1. In2PtLu6 (space group P-62m): r²SCAN-L calculated E_gap 0.00 eV
2. CaInBr3 (space group R3m), on the lattice of CaInCl3: r²SCAN stiffness matrix element C33 41.57 GPa, stiffness matrix element C44 21.94 GPa, Poisson's ratio (Hill) 0.367, polycrystalline longitudinal elastic wave velocity v_l 3.546 km/s, polycrystalline transverse sound velocity 1.626 km/s, Debye temperature derived from elastic moduli 172.4 K
3. In2LaNaI6 (space group R3), ε_[0001] = -4.5%, uniaxial: r²SCAN-L hole eff. mass (directional harmonic avg.) 1.725 mₑ
4. Au4AgCuAl2 (space group R-3m), +6.75% shear strain between [11-20] and [1-100]: DFT-LDA mean density of states in a window of roughly ±0.2 eV centred on E_F 0.258 states/eV per atom
5. RbKNaSb (space group P63mc): SevenNet-l3i5 (machine-learned potential) (remark: without LO-TO splitting) highest-frequency Γ mode without LO–TO splitting 138 cm⁻¹
6. MgRbSb (space group P4/nmm): PET-OMAD-S (machine-learned potential) G_VRH 12.94 GPa, Hill-averaged Young's modulus 32.24 GPa, stiffness matrix element C11 45.57 GPa, stiffness matrix element C12 8.88 GPa, stiffness matrix element C13 13.03 GPa, stiffness matrix element C33 30.95 GPa
7. Hg2CdS2Se (space group R3m), (0001) biaxial strain, ε = -0.75%: GGA-PBEsol mean atomic volume 26.2 A^3/atom
8. W2TiTa (space group Fm-3m): PET-MAD-S 1.6 (machine-learned potential) formation enthalpy -0.06 eV per atom
9. AlCd2CuTe4 (space group I-42m): AM05 average electron effective mass 0.09 mₑ
10. Nb6Co (space group I4/mmm), under uniaxial strain of +1.5% in the [001] direction, other dimensions fixed: TASK mean density of states in a window of roughly ±0.2 eV centred on E_F 1.015 states/eV per atom
11. Cu5BiO5 (space group C2/m): r²SCAN mean atomic volume 11.7 A^3/atom
12. Ni7CoSi2Ge2 (space group Pm): rSCAN mean density of states in a window of roughly ±0.4 eV centred on E_F 0.436 states/eV per atom
13. Al4Ag (space group R-3m): r²SCAN+SOC mean density of states in a window of roughly ±0.2 eV centred on E_F 0.297 states/eV per atom
14. Sb5Se4 (space group I4/m): r²SCAN density 5.655 g/cc, mean nearest-neighbour distance 2.686 Å, length of lattice vector a 12.20 Å, unit-cell parameter c 3.647 Å, mean distance between the Sb site and its first-shell neighbors 3.325 Å
15. Co7Fe2 (space group P-31m): PBEsol+SOC total magnetic moment per atom 1.80 Bohr magnetons per atom
16. Cu8Ge (space group I4/mmm), 10 GPa: r²SCAN mean atomic volume 11.2 A^3/atom
17. anti-B-sesquioxide-type magnesium nitride: HSE calculated E_gap 2.70 eV; vs measured: Mg3N2 (Ia-3): band gap = 2.8 eV
18. CrMnP2 (space group P63/mmc): HSE (remark: doubtful) bulk elastic modulus 88 GPa
19. CoUGe (space group P63/mmc): PBEsol+SOC mean density of states in a window of roughly ±0.2 eV centred on E_F 1.604 states/eV per atom, max. atomic spin moment m_s 1.065 μB, maximum absolute local orbital moment 0.704 μB
20. CuNiBa2As2 (space group P-6m2): GGA-PBEsol mean density of states in a window of roughly ±0.2 eV centred on E_F 0.529 states/eV per atom
21. Al3Co3W2 (space group P4mm): MACE-MPA-0 (machine-learned potential) bulk elastic modulus 175 GPa
22. NaBiW2Se8 (space group C2/m): r²SCAN mean atomic volume 26.8 A^3/atom
23. WS3 (space group Pbcn), at 0.5 GPa: DFT-LDA calculated E_gap 0.79 eV
24. Fe2CoMn (space group P4/mmm), ε_[001] = -0.75%, uniaxial: rSCAN mean density of states in a window of roughly ±0.2 eV centred on E_F 0.492 states/eV per atom, ⟨v_F⟩ 2.713 10⁵ m/s, spin polarization near E_F 63.89 %, max. atomic spin moment m_s 2.754 μB
25. SnLaO2Br (space group I4mm): GGA-PBEsol stiffness matrix element C13 19.88 GPa, stiffness matrix element C33 30.22 GPa, stiffness matrix element C44 29.04 GPa, Poisson's ratio (Hill) 0.190, polycrystalline longitudinal elastic wave velocity v_l 3.593 km/s, polycrystalline transverse sound velocity 2.222 km/s
26. Hg3AsI3 (space group Pm): GGA-PBEsol (remark: doubtful: the gap is so narrow that the bands may be inverted) hole eff. mass (directional harmonic avg.) 0.065 mₑ
27. Cr4N (space group Pm-3m): GGA-PBEsol calculated E_gap 0.00 eV
28. Ga3PdSr2 (space group Fmmm): GGA-PBEsol formation enthalpy -0.54 eV per atom
29. Hf3B2 (space group P4/mbm): HSE bulk elastic modulus 166 GPa
30. ordered Cu2HfSe2.5S0.5 (space group Pm): GGA-PBEsol formation enthalpy -0.74 eV per atom
31. ZrTiCo2 (space group P4/mmm), P4/mmm order with 67% unlike pairs: r²SCAN mean density of states in a window of roughly ±0.4 eV centred on E_F 0.618 states/eV per atom, spin polarization near E_F 57.06 %, max. atomic spin moment m_s 1.440 μB, energy relative to the ordered Fm-3m structure 2.863 meV/atom
32. ordered Zr0.5Ti1.5B (space group P-1), (100) biaxial strain, ε = +1.5%: HSE mean atomic volume 14.2 A^3/atom